Computed values

formula & space group & case & method & remark & result & experiment \\
\hline
PbScPBr$_2$ & P-6m2, No. 187 & - & HSEsol & - & theoretical lowest direct band-gap energy E$_{dir}$ 1.658 eV & - \\
4H-SiC & P63mc & - & PBEsol & - & total energy with respect to the R3m structure -0.11 meV atom⁻¹ & - \\
LuTaO4 & P-4m2 & at 4.5 GPa & PBE & doubtful & directional harmonic mean hole mass ⟨1/m$_h$*⟩⁻¹ 1.421 m_0 & - \\
LiHF2 & R-3m & - & PET-MAD-S 1.6+D3(BJ) (machine-learned potential) & - & E$_{form}$ -2.49 eV per atom & formation enthalpy = -938.05 kJ/mol \\
AlB2-type ScB$_2$ & P6/mmm, No. 191 & - & r2SCAN & - & average volume per atom 10.1 Å³/atom & volume = 10.08 Å³/atom (diffraction) \\
TiZr$_2$HfO$_8$ & I-42m, No. 121 & - & PBE & - & lattice parameter along the a axis 5.065 Å; lattice parameter c 10.54 Å; ρ$_{calc}$ 6.598 g/cc; mean distance to the closest neighbouring atom 1.988 Å; shortest Ti–X distance (X in the first shell) 1.861 Å; longest Ti–X distance (X = first-shell neighbor) 1.861 Å & - \\
CaTiO3 & P4mm & on the lattice of PbTiO3 & LDA & - & ε$_s$ 53.8 & unstrained CaTiO3 (perovskite, Pnma): static permittivity = 165 (ceramic, 298 K, 0 to 10 MHz) \\
SiO2 & Fd-3m & -1.2% uniaxial strain along [111] & non-SCC DFTB (tight binding) & - & lowest q = 0 optical phonon frequency ν$_{opt}$ (minus sign if imaginary) -118.5 cm⁻¹ & - \\
hexagonal-diamond Ge & P6$_3$/mmc, No. 194 & +0.5% strain applied along the [11-20] axis & PBEsol & - & average volume per atom 23.0 Å³/atom & unstrained Ge (Fd-3m): volume = 22.64 Å³/atom (298 K, diffraction) \\
vacancy-ordered double perovskite SnRb$_2$Br$_6$ & Fm-3m, No. 225 & +0.5% isotropic strain within the (110) plane & PET-OMat-S+D3(BJ) (machine-learned potential) & - & E$_{strain}$ 0.144 meV atom⁻¹; average in-plane stress (tensile positive) 0.135 GPa & - \\
Mg$_2$OS & P-6m2, No. 187 & 10 GPa & PBEsol & - & lattice parameter along the a axis 3.190 Å; lattice parameter c 5.627 Å; ρ$_{calc}$ 3.238 g/cc; mean distance to the closest neighbouring atom 2.275 Å; mean Mg-site bond distance (CN = 8) 2.444 Å & - \\
Al$_3$P$_2$As & Imm2, No. 44 & - & GFN1-xTB (tight binding) & - & average volume per atom 21.4 Å³/atom & - \\